compound; space group; case; method; remark; result; measured
NbCrS5; P21/m; free-standing 2D crystal, 1-layer-thick film; HISS; -; magnetic moment per atom 0.43 μ_B/atom; -
GeBi4STe6; P-3m1; Bi-site Sb (Sb_Bi) (next to 6 Te), 1 out of 12; vdW-DF-cx; -; "calculated largest gap near EF 0.402 eV; calculated HOMO-LUMO energy gap ΔEHL 0.402 eV"; -
FrYO2; P63/mmc; neutral Fr monovacancy (V_Fr), 32-site supercell; SCAN+rVV10; -; "net spin magnetisation per cell 0.941 μ_B; max. atomic spin moment ms 0.065 μ_B"; -
La3SmN4; Pm-3m; -; MACE-MPA-0 (machine-learned potential); -; ΔEf -1.40 eV atom⁻¹; -
CaHSBr; P63mc; Se substituting for Br, 1 in 18; HSE; doubtful: differences from other cells or methods may come from unequal k-meshes, smearings or other settings; max. atomic spin moment ms 0.716 μ_B; -
lithium potassium sulfate; P63; neutral Li monovacancy (V_Li), 42-site supercell, all Δμ = 0 relative to the elemental phases; r²SCAN; -; formation enthalpy 5.77 eV; -
FrKCl2; R-3m; (11-20) surface, 4.7 Å film; HSE; -; surface formation energy 0.15 J/m²; -
NiAs-type magnesium telluride; P63/mmc; Mg-site Si (Si_Mg), dopant: Si, 4.17%; HISS; -; "calculated largest gap near EF 1.741 eV; calculated HOMO-LUMO energy gap ΔEHL 1.741 eV"; undoped MgTe (phase not stated): band gap 3.6 eV
alpha-lead dioxide; -; Pb-site Sb (Sb_Pb), 1 out of 8; HSE; doubtful: it includes the strain energy of another functional's geometry; energy of substitution -2.73 eV; -
chalcopyrite ZnGeAs2; I-42d; Cr substituting for Ge, 1 in 8; GGA-PBEsol; -; "calculated largest gap near EF 0.324 eV; calculated HOMO-LUMO energy gap ΔEHL 0.324 eV"; undoped ZnGeAs2 (I-42d): band gap 1.15 eV
SrCaZn2Si2; P-3m1; -; BEEF-vdW; -; D(E) averaged from about 0.2 eV below to about 0.2 eV above EF 0.216 states/eV per atom; -
Zn2SiO4; I-42d; Mo substituting for Si, 1 in 6; r²SCAN; doubtful: two programs disagree under PBEsol; max. atomic spin moment ms 1.123 μ_B; -
In3P2As; P63mc; (10-10) slab, 3.6 Å thick; HSEsol; -; conduction band minimum below the vacuum level 3.35 eV; -
Hf2PdAg3; P4mm; Pd-site Cu (Cu_Pd), 1 out of 4; GGA-PBEsol; -; energy of substitution 1.30 eV; -
C14 Laves phase KNa2; -; neutral interstitial Na (Na_i), 36-site supercell; r²SCAN; -; D(E) averaged from about 0.4 eV below to about 0.4 eV above EF 0.546 states/eV per atom; -
CrIrAl2; Fm-3m; (110) slab, 4.2 Å thick; LDA; -; "D(E) averaged from about 0.2 eV below to about 0.2 eV above EF 0.596 states/eV per atom; DOS spin polarization near EF 8.49 %; max. atomic spin moment ms 3.401 μ_B"; -